{"formula": "NiCu2Al", "sg": "R-3m", "xc": "PBEsol", "density of states within about 0.2 eV of the Fermi level [states/eV per atom]": 0.604, "mean Fermi velocity [10⁵ m/s]": 4.374}
{"formula": "TaMoS3Se", "sg": "P3m1", "case": "under uniaxial strain of -2% in the [1-100] direction", "xc": "rev-vdW-DF2", "volume [Å³ per atom]": 19.1}
{"formula": "TaN", "sg": "P63/mmc", "xc": "MACE-MPA-0 (machine-learned potential)", "elastic constant C44 [GPa]": 137.3, "Poisson's ratio (Hill average)": 0.287, "longitudinal speed of sound in a polycrystal [km/s]": 6.124, "transverse speed of sound in a polycrystal [km/s]": 3.345, "elastic Debye temperature [K]": 502.9}
{"formula": "BaTl2", "sg": "P6/mmm", "xc": "r2SCAN", "volume [Å³ per atom]": 35.0}
{"formula": "ordered SnS0.25Se0.375Te0.375", "sg": "Pmm2", "case": "under biaxial strain of +2% in the (010) plane", "xc": "SevenNet-0 (machine-learned potential)", "volume [Å³ per atom]": 30.5}
{"formula": "2H-SiC", "sg": "P63mc", "case": "[1-100]–[0001] shear strain: +2.25%", "xc": "GFN1-xTB (tight binding)", "calculated smallest direct gap [eV]": 4.200, "measured": "unstrained SiC (3C, F-43m): smallest direct gap 6.0 eV (298 K)"}
{"formula": "ZnCd5Te6", "sg": "P31m", "case": "-2% biaxial strain in the (0001) plane", "xc": "WC", "volume [Å³ per atom]": 32.0}
{"formula": "Pb4GeSe3Te2", "sg": "Cm", "xc": "PBE", "mean electron effective mass [electron masses]": 0.18}
{"formula": "ZrTi2", "sg": "P6/mmm", "case": "+1.5% biaxial strain parallel to (0001), zero out-of-plane strain", "xc": "EAM (force field)", "lowest optical phonon at the zone centre (negative if imaginary) [cm⁻¹]": -58.83}
{"formula": "WCuAl4", "sg": "Cmme", "xc": "EAM (force field)", "remark": "doubtful: it relaxed to a cell whose proportions differ from the given one's by over 8%", "shear modulus (Hill average) [GPa]": 13.19, "Young's modulus (Hill average) [GPa]": 37.57, "Poisson's ratio (Hill average)": 0.425, "longitudinal speed of sound in a polycrystal [km/s]": 4.284, "transverse speed of sound in a polycrystal [km/s]": 1.550, "elastic Debye temperature [K]": 200.3}
{"formula": "SrTiO3", "sg": "R3m", "xc": "PET-OMAD-S (machine-learned potential)", "volume [Å³ per atom]": 11.8, "measured": "SrTiO3 (Pm-3m): volume 11.91 Å³/atom (diffraction)"}
{"formula": "ordered MoSe1.5Te0.5", "sg": "P3m1", "xc": "WC", "calculated smallest direct gap [eV]": 1.111, "measured": "MoSe1.5Te0.5 (alloy, P63/mmc): optical gap 1.42 eV (1 layer, photoluminescence peak)"}